Calculated properties

| Formula | Symmetry | Theory | Remark | Result | observed |
|---|---|---|---|---|---|
| CrB-type calcium monosilicide | - | r²SCAN | - | spin polarization of the current (negative for minority spin) 0.0 % | - |
| HfCo2B2 | I4/mmm | r²SCAN | - | mass density 10.56 g/cm³; decomposition energy (negative if stable) 14 meV per atom; crystal binding energy relative to isolated atoms 6.27 eV per atom; density of states at the Fermi energy 0.32 per eV per atom | - |
| ThAsBr | Pmmn, no. 59 | r²SCAN+rVV10, averaged at 300 K | - | ⟨m_h*⟩ 0.42 m₀ | - |
| strontium silver telluride (Sr3Ag2Te2) | R-3m, no. 166 | GGA-PBE | - | net magnetization 0.0 μ_B/atom | - |
| Ba3SbF4 | Pbam | r²SCAN+rVV10 | - | net magnetization 0.0 μ_B/atom | - |
| intermetallic BaNi2Al9 | P6/mmm, no. 191 | r²SCAN | - | E_f -0.4 eV per atom | - |
| intermetallic La2DyAl | P4/mmm, no. 123 | r²SCAN | - | atomic volume 29 Å3/atom | - |
| intermetallic Pt2Ga3 | P-3m1, no. 164 | optB86b-vdW | - | calculated band gap E_g 0.0 eV | - |
| NaAlP2S6 | P-31c, no. 163 | HSE | - | calculated minimum direct energy gap 3.91 eV | - |
| LiLuO2 | I41/amd | r²SCAN, harmonic | - | lowest Γ-point optical phonon frequency (r2SCAN, negative if imaginary) 121 1/cm; highest Γ-point phonon frequency without LO-TO splitting (r2SCAN) 525 1/cm; lowest r2SCAN phonon frequency at zone-boundary points q = G/2 (negative if imaginary) 65 1/cm; r²SCAN minimum phonon frequency (negative if imaginary, otherwise set to 0) 0 1/cm; maximum phonon energy ħω_max (r²SCAN) 695 1/cm; centre of gravity of the r²SCAN vibrational density of states 299 1/cm | - |
| LiTiNi2 | Fm-3m | GGA-PBEsol | - | mass density 6.04 g/cm³; density of states at the Fermi energy 0.79 per eV per atom | - |
| calcium silver thallium phosphide (Ca3Ag3TlP2) | P-62m, no. 189 | GGA-PBEsol | - | net magnetization 0.0 μ_B/atom | - |
| KMgSb | P4/nmm | evGW0 | - | calculated band gap E_g 2.5 eV | - |
| hafnium copper hydride (Hf2CuH3) | P4/nmm, no. 129 | r²SCAN | - | calculated band gap E_g 0.0 eV | - |
| NaSr2Rh | R-3m | r²SCAN | - | mass density 3.16 g/cm³; crystal binding energy relative to isolated atoms 2.57 eV per atom; density of states at the Fermi energy 0.362 per eV per atom | - |
| Be(OH)F | R3, no. 146 | r²SCAN+rVV10 | - | atomic volume 9 Å3/atom | - |
| Na2Ti2As2O | I4/mmm, no. 139 | r²SCAN+rVV10 | - | atomic volume 18 Å3/atom | - |
| BaHoFe2O5 | P4/mmm | r²SCAN | 4f moments left out | maximum magnetic moment on an individual atom 3.54 Bohr magnetons; saturation magnetization 0.00 T; energy by which FM order is favored over the best competing order -183 meV per magnetic atom | - |
| manganese zirconium nitride (MnZrN2) | P2/c, no. 13 | r²SCAN | - | bulk modulus B 189 GPa | - |
| vanadia | Pbcm, no. 57 | r²SCAN+rVV10 | - | lowest optical phonon frequency 48 1/cm; highest Γ-point phonon frequency including LO–TO splitting 1006 1/cm | - |
| PdGeS3 | C2/m, no. 12 | HSE | - | calculated minimum direct energy gap 2.96 eV; mass density 3.45 g/cm³; decomposition energy (negative if stable) -16 meV per atom | PdGeS3 (monoclinic): density = 4.298 g/cm³ (X-ray density) |
| K2Cd(SeO4)2·2H2O | P-1 | r²SCAN+rVV10 | - | atomic volume 13 Å3/atom | volume = 13.14 Å³/atom (diffraction) |
| MgNiAl2 | Cmcm | r²SCAN | - | atomic volume 16 Å3/atom | - |
| intermetallic LaPt3 | Pm-3m, no. 221 | r²SCAN+rVV10 | - | atomic volume 18 Å3/atom | volume = 16.91 Å³/atom (diffraction) |
| BrCl | C2/m | r²SCAN+rVV10 | - | mass density 3.39 g/cm³; decomposition energy (negative if stable) 39 meV per atom; crystal binding energy relative to isolated atoms 1.49 eV per atom | - |
| PbSn(PO4)2 | R-3, no. 148 | GGA-PBEsol | - | net magnetization 0.0 μ_B/atom | - |
| erbium tantalate | I41/a, no. 88 | HSE | 4f levels left out | calculated minimum direct energy gap 6.50 eV | - |
| potassium thallium selenide (KTlSe) | P21/m, no. 11 | r²SCAN | - | E_f -0.9 eV per atom | - |
| indium orthoborate | R32, no. 155 | r²SCAN, of the electrons alone | - | real part of the refractive index 1.854; birefringence 0.092 | InBO3 (R-3c): refractive index = 1.8488 (in the basal plane, minimum-deviation prism) |
| intermetallic Zr5ZnSn3 | P63/mcm, no. 193 | a learned potential, quasi-harmonic to first order, on a structure that the potential relaxed and DFT didn't | - | MLIP-predicted c-axis CTE at room temperature 12.3 ppm/°C | - |
| barium copper scandium sulfide (BaCuScS3) | Cmcm, no. 63 | HSE | - | E_f -1.8 eV per atom | - |
| intermetallic BaScPt2Bi2 | P3m1, no. 156 | r²SCAN+rVV10 | - | atomic volume 27 Å3/atom | - |